Simulation summary

Within r²SCAN+rVV10, gurimite (barium orthovanadate) (remark: without LO-TO splitting) is found to have a maximum zone-center phonon frequency (no LO-TO splitting) of 875 1/cm.
Within revTPSS, rock-salt BaS (Fm-3m) is found to have a lattice constant a of 6.417 Å. In experiments on it, a = 6.37 Å (rocksalt, 298 K).
cubic boron antimonide (with r2SCAN cell and atomic positions) was studied in evGW0, where its calculated bandgap equals 1.35 eV.
Within r2SCAN meta-GGA, diamond cubic Si (Fd-3m) is found to have a highest zone-centre mode frequency (LO/TO splitting included) of 519 1/cm. Experiment gives Si (Fd-3m) a zone-centre LO phonon of 521 cm⁻¹ (diamond, 298 K, Raman scattering).
Cu$_{2}$SnS$_{3}$ (dicopper tin trisulfide) (Cc) was studied in DFT (PBEsol), where its V/N equals 19.6 A^3/atom. When it is measured, the volume is 20.11 Å³/atom (diffraction).
PbO (lead monoxide) (P4/nmm) was studied in RPBE (remark: it relaxed far from the starting structure), where its ε$_{∞}$ equals 3.63.
Ni$_{3}$S$_{2}$ (trinickel disulfide) (R32) was studied in r²SCAN0, where its V/N equals 15.5 A^3/atom. In experiments on it, the volume is 13.50 Å³/atom (diffraction).
LuCo$_{3}$B$_{2}$ (P6/mmm) was studied in r2SCAN meta-GGA, where its compressional wave velocity v$_{p}$ equals 6.46 km s⁻¹.
defect chalcopyrite cadmium thiogallate (I$\bar{4}$) was studied in DFT (PBEsol), where its V/N equals 22.2 A^3/atom. In experiments on CdGa2S4 (I-4), the volume is 22.37 Å³/atom (diffraction).
Within r2SCAN meta-GGA, zircon-type erbium orthovanadate (remark: 4f levels left out) is found to have a calculated bandgap of 3.32 eV.
Within BEEF-vdW, eta-TiNi$_{3}$ (P6$_{3}$/mmc) is found to have a formation energy per atom of -0.47 eV atom⁻¹. Experiment gives it a formation enthalpy of -140.3 kJ/mol, or -0.3635 eV/atom.
In$_{4}$(P$_{2}$S$_{6}$)$_{3}$ (P2$_{1}$/c) was studied in DFT-LDA, where its lattice constant a equals 6.661 Å, its b-axis length equals 10.378 Å, its unit-cell edge length c equals 17.941 Å and its lattice angle β equals 107.47 °.
Within vdW-DF2, Heusler Ru$_{2}$MnGa is found to have a lattice constant a of 6.135 Å. When Ru2MnGa (Fm-3m) is measured, a = 5.992 Å (L21, 298 K).
Within r²SCAN0, β-iron(II) selenide (P4/nmm) is found to have a θ$_{D}$ of 193 K. As measured, it has a Debye temperature of 210 K (calorimetric, specific heat).
Within HSEsol, inverse spinel NFO (Imma) (remark: the highest of several in any direction) is found to have an ω$_{LO}$(Γ) of 727 1/cm.
Within BLYP, Ba$_{3}$V$_{4}$O$_{13}$ (C2/c) (remark: it relaxed far from the starting structure) is found to have a lattice constant a of 15.976 Å, a b-axis length of 9.276 Å, a unit-cell edge length c of 10.518 Å and a lattice angle β of 109.20 °. Experimentally, it has a = 16.107, b = 8.949, c = 10.171 Å (powder XRD, on the paper's own axes).
Within BEEF-vdW, Gd$_{5}$Si$_{3}$ (P6$_{3}$/mcm) is found to have a spin magnetic moment of Gd of 7.17 μ_B.
Within revTPSS, IrAs3 (Im-3) is found to have a single-crystal elastic constant C33 of 269 GPa, a single-crystal elastic constant C44 of 83.2 GPa and a single-crystal elastic constant C66 of 83.2 GPa.
pyrite-type nickel disulfide was studied in r²SCAN0, where its V/N equals 16.0 A^3/atom. As measured, it has a volume of 15.24 Å³/atom (135 K, diffraction).
Within r2SCAN meta-GGA, monoclinic copper germanium sulfide is found to have a shear modulus (isotropic average) of 37.0 GPa, an isotropic modulus of elasticity E of 96.5 GPa, an effective isotropic Poisson ratio of 0.304, a single-crystal elastic constant C11 of 145 GPa, a single-crystal elastic constant C12 of 56.4 GPa and a single-crystal elastic constant C13 of 47.6 GPa.
cubic GaV$_{4}$S$_{8}$ was studied in PBE0, where its spin magnetic moment of V equals 1.69 μ_B. When GaV4S8 (R3m) is measured, the ordered moment is 0.3 μB (for V, the larger of two sites' moments, at 1.5 K, by neutron diffraction, on a powder).
Within r²SCAN with independent particles and G0W0's gap, fluorite cadmium(II) fluoride (Fm$\bar{3}$m) (with r2SCAN cell and atomic positions) is found to have an ε$_{∞}$ of 2.40. Experimentally, CdF2 (Fm-3m) has an electronic permittivity of 2.4 (fluorite).
cubic Laves phase LuAl2 (Fd-3m) was studied in HSE06 hybrid DFT, where its V/N equals 19.4 A^3/atom.
YMnO$_{3}$ (YMO) (P6$_{3}$cm) (using the r2SCAN+U-optimized structure) was studied in HSE06 hybrid DFT, where its calculated smallest direct band-gap energy E$_{g}$,dir equals 2.59 eV. As measured, YMnO3 (P63cm) has an optical gap of 1.28 eV (hexagonal, single crystal, 298 K, absorption edge).
PbF2 (Fm-3m) was studied in PET-MAD, harmonic, on a structure that the potential relaxed and DFT didn't (remark: without LO-TO splitting), where its maximum zone-center phonon frequency (no LO-TO splitting) equals 253 1/cm. As measured, it has a highest zone-centre phonon of 257 cm⁻¹ (300 K, Raman scattering).
2-manganese tetraphosphide was studied in PBE0, where its calculated bandgap equals 2.31 eV. In experiments on MnP4 (monoclinic 8-layer (8L), C2/c), the band gap is 0.28 eV (single crystal, thermal gap, twice the resistivity activation energy, resistivity vs temperature).
CsSmGeSe4 (P212121) (on the r2SCAN+rVV10 structure) was studied in r²SCAN0 (remark: 4f levels left out), where its calculated smallest direct band-gap energy E$_{g}$,dir equals 3.54 eV. Experiment gives it a band gap of 2.2 eV (orthorhombic).
Cs$_{2}$Hg$_{3}$I$_{8}$ (Cm) was studied in r²SCAN-L, where its calculated bandgap equals 1.90 eV.
NaB$_{15}$ (Imma) was studied in revPBE, where its V/N equals 8.0 A^3/atom. When it is measured, the volume is 7.92 Å³/atom (diffraction).
alpha-Sn (Fd-3m) was studied in HSE06+D3, where its ν$_{TO}$(Γ) equals 204 1/cm and its ω$_{LO}$(Γ) equals 204 1/cm. Experiment gives it a zone-centre TO phonon of 197 cm⁻¹ (α-Sn, diamond structure, degenerate with LO) and a zone-centre LO phonon of 197 cm⁻¹ (α, 300 K).
CaCu5-type lanthanum pentanickel was studied in revPBE+D3, where its shear modulus (isotropic average) equals 70.1 GPa, its isotropic modulus of elasticity E equals 182 GPa, its effective isotropic Poisson ratio equals 0.298, its single-crystal elastic constant C11 equals 230 GPa, its single-crystal elastic constant C12 equals 114 GPa and its single-crystal elastic constant C13 equals 93.3 GPa. In experiments on it, the shear modulus is 62.34 GPa (polycrystal, 0 K, resonant ultrasound), the Young's modulus is 162.8 GPa (0 K, resonant ultrasound), the Poisson's ratio is 0.31 (ultrasound), the C11 is 190 GPa (hexagonal), the C12 is 96.9 GPa (hexagonal) and the C13 is 84.8 GPa (hexagonal).
Pd$_{2}$MnSn (Fm$\bar{3}$m) was studied in HSE06+D3, where its lattice constant a equals 6.317 Å. Measurements on Pd2MnSn (Fm-3m) find a = 6.38 Å (L21, 298 K).